LDA predicts that Se2SiO6 (P21/c) has a volume of 12.4 Å3/atom.
r2SCAN+SOC predicts that LaIn$_{3}$ (Pm-3m, #221) has a bulk modulus of 55 GPa.
PBE gives BiSbO$_{4}$ (Cmmm, #65) ([001] axis strained uniaxially by +1.6%) an energy relative to the unstrained structure of 2.429 meV atom⁻¹ and a tension-positive uniaxial stress of 3.334 GPa.
PBE gives Ag3BO3 (R-3c) (-0.75% biaxial strain in the (0001) plane) an electron effective mass m* of 0.59 m_e.
PBEsol gives FeNiB (Cm, #8) a density of states N(E) averaged over approximately E$_{F}$ ± 0.4 eV of 0.788 states/eV per atom, a spin polarization around the Fermi energy of -32.19 % and a largest single-site spin moment (m$_{max}$) of 2.032 μB.
PBEsol predicts that R8 Sn has a bulk modulus of 36 GPa. As measured, Sn (β, I41/amd) has a bulk modulus of 58.2 GPa (293 K).
GLLB-SC predicts that In$_{2}$SiGeO$_{7}$ (Cm, #8) (uniaxial ε_[001] = +1.6%, ε$_{⊥}$ = 0) has a calculated E$_{g}$ of 4.78 eV.
PBE gives Ti$_{2}$Pt$_{2}$SiGe (P-4m2, #115) (+0.8% biaxial strain parallel to (001)) a volume of 17.6 Å3/atom.
PET-MAD-S 1.6+D3(BJ) (machine-learned potential) predicts that 2H-AgGaO$_{2}$ (P6$_{3}$/mmc, #194) (-1.2% biaxial strain parallel to (0001)) has an energy relative to the unstrained structure of 3.502 meV atom⁻¹ and an average in-plane stress (σ$_{xx}$ + σ$_{yy}$)/2 (tensile > 0) of -4.057 GPa.
MACE-MPA-0 (machine-learned potential) gives BaFe$_{2}$HfO$_{6}$ (R3, #146) a lowest optical-branch frequency at the BZ center (negative for an imaginary mode) of 105.4 cm⁻¹.
HSE06 predicts that a sheet of ZrSnS4 has an E$_{vac}$ − E$_{VBM}$ of 7.17 eV.
PBEsol predicts that α-PbO2-type SnO$_{2}$ (Pbcn, #60) has a bulk modulus of 183 GPa. In the lab, it shows a bulk modulus of 199 GPa (powder, X-ray diffraction in a diamond anvil cell).
PBE+D3(BJ) gives ordered Ge$_{0.5}$Si$_{0.5}$N (R3m, #160) (+2% biaxial strain parallel to (0001)) a volume of 13.7 Å3/atom.
PBE gives TaSi$_{2}$ (I4/mmm, #139) a lowest optical-branch frequency at the BZ center (negative for an imaginary mode) of 260.7 cm⁻¹.
r2SCAN+rVV10 gives B2 MgSc a volume of 23.1 Å3/atom.
r2SCAN predicts that VGe$_{2}$Sb (R3m, #160) (+1.6% biaxial strain parallel to (0001)) has a calculated E$_{g}$ of 0.00 eV.